DFT results

Experimentally, unstrained AuNb3 (Pm-3n) has a volume of 17.66 Å³/atom (diffraction). With PET-OMat-S (machine-learned potential), we obtain for A15 AuNb3 ((111) biaxial strain, ε = +1.5%) a volume of 18.1 Å^3/atom.
With DFT (LDA), we obtain for Mg3ZnO4 (space group R-3m) a calculated Eg of 3.37 eV.